{"formula": "cadmium telluride (CdTe)", "sg": "P63/mmc", "expt.": "CdTe (F-43m): volume = 34.01 Å³/atom (diffraction)", "xc": "PBEsol", "volume [Å³/atom]": 27.4}
{"formula": "MnCo3Al2Ga2", "sg": "P4mm", "case": "2 + 2 superlattice", "xc": "MS2", "remark": "doubtful", "energy of formation [eV/atom]": -0.41}